SrAgO₂ (space group C2/m) by HSE06 hybrid DFT (remark: doubtful) -> effective mass of electrons 0.58 m_e
HfZrAu₂ (space group P4mm), V(Au)× defect (next to 8 Au, 4 Hf and 2 Zr), relative to the pure elements, supercell of 32 atoms by DFT (PBEsol) -> defect formation enthalpy ΔH_f 2.18 eV
Zr₂ZnN (001) (space group Cmcm), slab thickness = 8.8 Å by HSE06 hybrid DFT (remark: doubtful: it includes the strain energy of another functional's geometry) -> E_surf 1.69 J m-2
Y₄AuCu₂Zn (space group R3̄m) by HSE06 hybrid DFT (remark: doubtful: it includes the strain energy of another functional's geometry) -> formation energy per atom -0.46 eV atom⁻¹
GaAl3AsSb3 (space group Amm2) by TASK -> calculated widest DOS gap near the Fermi level E_F 0.627 eV, calculated energy of the lowest unoccupied state relative to the highest occupied state 0.627 eV
Ti₂PtAl₃ (space group Cmmm) by HSE06 hybrid DFT -> density of states N(E) averaged over approximately E_F ± 0.4 eV 0.388 states/eV per atom
HfTi₂Se, (110) slab, ~10 Å thick, indexed on the ordered crystal's axes, outermost Ti replaced by Mo by PBEsol+DMFT -> largest paramagnetic-state d-shell local moment at long times 0.201 μB, largest instantaneous d-shell magnetic moment 1.828 μB, mass enhancement factor 1.156
In₂Ga₆Se₇S (space group Cm) by PBEsol+D3(BJ) -> effective mass of electrons 0.12 m_e
BaRu₂AsP (space group I4mm) by DFT (PBEsol) -> density of states N(E) averaged over approximately E_F ± 0.4 eV 0.377 states/eV per atom
TiPt₂Ga (space group P6₃/mmc) by PET-OMat-S (machine-learned potential) -> lowest optical phonon frequency at Γ (imaginary shown as negative) 39.34 cm-1
BaSrTaNbO₆ (space group F4̄3m) by WC (remark: doubtful: it includes the strain energy of another functional's geometry) -> energy of mixing ΔE_mix (reference states: Ba₂TaNbO₆ and Sr₂TaNbO₆, both in space group Fm3̄m) 2.966 meV atom⁻¹
Ca₂LaAg₂Ge₂ (112̄0) (space group R3̄m), slab thickness = 4.6 Å by HSE06 hybrid DFT (remark: doubtful: it includes the strain energy of another functional's geometry) -> E_surf 0.70 J m-2
Hf₂Fe₇ (space group C2/m), Oᵢ× defect, supercell size: 36 atoms by r²SCAN+rVV10 -> density of states N(E) averaged over approximately E_F ± 0.4 eV 0.562 states/eV per atom, spin polarization around the Fermi energy -23.35 %, net spin magnetization integrated over the cell 63.09 μB, largest single-site spin moment (m_max) 2.741 μB
Zr₆C₃N₂ (space group C2/m) by r2SCAN meta-GGA -> formation energy per atom -1.40 eV atom⁻¹
Pt2AuZn6 (space group C2/m), (001) surface, 15.7 Å film by DFT (PBEsol) -> E_surf 1.23 J m-2
NbNi₂Al₅ (100) (space group I4/mmm), slab thickness = 7.9 Å by HSE06 hybrid DFT -> calculated electronic band gap 0.00 eV
Ag2InSnTe4 (space group I-42m), Pb substituting for Ag, 1 in 8 by HSE06 hybrid DFT -> density of states N(E) averaged over approximately E_F ± 0.4 eV 0.250 states/eV per atom
Sc6AgTe2 (space group P-62m) by DFT (PBEsol) -> mean atomic volume 21.8 A^3/atom; vs lab value: Sc6AgTe2 (Pnma): volume 23.34 Å³/atom (diffraction)
GdO₂ (010) (space group C2/m), slab thickness = 5.8 Å by r2SCAN meta-GGA -> largest single-site spin moment (m_max) 6.919 μB
HfCu₂ (110) (space group I4/mmm), slab thickness = 11.5 Å by v2-sregTM -> vacuum work function 4.42 eV
In₆N₂P₃Sb (space group Pm), Te(P) defect (site 2 of 3), 1 of 6 replaced by PET-OMat-S (machine-learned potential) -> ΔE_sub 0.13 eV
CaMgSi₂P₄ (100) (space group I4̄), slab thickness = 12.6 Å by optB88-vdW -> electron affinity (EA) 4.63 eV
Si₄GeSn₃ (space group Pmm2) by r2SCAN meta-GGA -> density of states N(E) averaged over approximately E_F ± 0.4 eV 0.049 states/eV per atom
Cu₂AlInS₄ (space group C2) by B3PW91 -> E_onset (α = 10 μm⁻¹) 3.447 eV, optical reflectivity at a wavelength of 589 nm 19.45 %, refractive index at 589 nm 2.578, optical constant k at λ = 589 nm 0.000, refractive index at 193 nm 2.681, optical constant k at λ = 193 nm 1.016
Mg₃La₂Pd₂ (100) (space group C2/m), slab thickness = 9.6 Å by HSE06 hybrid DFT -> vacuum work function 2.90 eV
Pb₄Sn₄S₂Te₅Se (space group P2/m) by vdW-DF3-opt1 -> mean atomic volume 30.1 A^3/atom
MgZnO₂ (100) (space group P4̄m2), slab thickness = 14.6 Å by OFR2 -> electron affinity (EA) 3.60 eV
BaScAuSe₃ (010) (space group P2₁/m), slab thickness = 6.1 Å by HSE06 hybrid DFT -> VBM depth below vacuum 4.95 eV
Pb3SSeTe (space group P21/m), (110) surface, 7.7 Å film by mBEEF -> electron affinity (EA) 3.55 eV
Zr₂AgIn (space group I4/mmm), Zr(In)× defect, relative to the pure elements, supercell of 32 atoms by r2SCAN meta-GGA -> defect formation enthalpy ΔH_f 1.46 eV
V2W3CN4 (space group P3m1), neutral V-on-W antisite (site 3 of 3), 40-atom cell by r²SCAN+SOC (remark: doubtful: the average over energy may be far from the value at the Fermi level itself, and can even change the other way) -> density of states N(E) averaged over approximately E_F ± 0.4 eV 0.363 states/eV per atom
RuPt (110) (space group P4/nmm), slab thickness = 5.7 Å by DFT (PBEsol) -> E_surf 2.88 J m-2